First-principles data

formula	space group	case	method	calculated band gap [eV]	experiment
ZrC	-	(001) film, about 9 Å thick	RPBE	0.00	-
GaAlO3	No. 155	-	r²SCAN	4.96	GaAlO3 (alloy, R-3c): band gap 6.45 eV (film, XPS energy-loss onset)
rhombohedral LaOF	R-3m	(11-20) surface, 8.0 Å film	PBEsol	3.69	-
face-centered cubic Au	-	(111) slab, film 16.5 angstroms in thickness	PBEsol+D3	0.00	bulk Au (Fm-3m): band gap 0 eV (a metal, no gap)
AlGa2As3	No. 156	(11-20) slab, film 8.0 angstroms in thickness	HSE06@PBE	1.72	-
CdZn2S2Se	No. 156	(11-20) slab, film 5.9 angstroms in thickness	HSE06@PBE	2.98	-
Si3GeSn2	No. 119	(100) slab, hydrogen-terminated film, 8.3 Å thick	PW91	0.95	-
α-quartz GeO2	No. 152	(0001) slab, film 9.6 angstroms in thickness	PBE0@PBE	6.07	bulk GeO2 (hexagonal, quartz type, P3121): band gap 6.6 eV
MoSeTe	No. 186	sheet, number of layers: 2	PBE+D3(BJ)	0.74	-
CdZnTe2	R3m	-	PBE0@PBE	2.25	-
In5GaSe4S2	Cm	sheet, 2 layers	HSE06@PBE	1.82	-
KF	Fm-3m	-	HSE06@PBE	8.42	band gap 11.0 eV (rock-salt, approximate)
Mg3Zn2O5	C2/m	(100) surface, 8.6 Å film	HSE06+D4	0.54	-
In6Ga6S6TeSe5	No. 157	-	PBE+D3(BJ)	0.50	-
Janus SnSSe	P3m1	sheet, 5 layers	r2SCAN+rVV10	0.49	SnSSe (alloy, P-3m1): band gap 1.59 eV (nanostructure, diffuse reflectance)
LiCuClBr	No. 156	(11-20) slab, film 3.9 angstroms in thickness	HSE06	4.13	-
PbGe	R-3m	(11-20) surface, 6.9 Å film	PBE	0.00	-
Ge5STe4	No. 8	-	r²SCAN	0.47	-
YLuCl6	No. 5	sheet, number of layers: 2	HSE06@PBE	6.50	-
PtS2	No. 164	sheet, number of layers: 4	PBE+D3(BJ)	0.38	PtS2 (1T layered, P-3m1): band gap 1.03 eV (few layers, film, 3.8 nm, 77 K, STS)
Y2BiO2	I4/mmm	(100) surface, 3.9 Å film	r²SCAN	0.00	bulk Y2BiO2 (I4/mmm): band gap 0 eV (a metal, no gap)
WMoS4	C2/m	-	GLLB-SC	1.27	WMoS4 (alloy, P63/mmc): band gap 1.4 eV (photoluminescence at ambient conditions)
AlGaAs2	Cm	(010) surface, 9.9 Å film	PBE+D3(BJ)	1.42	-
HfTiS4	No. 10	-	HSE03	0.91	-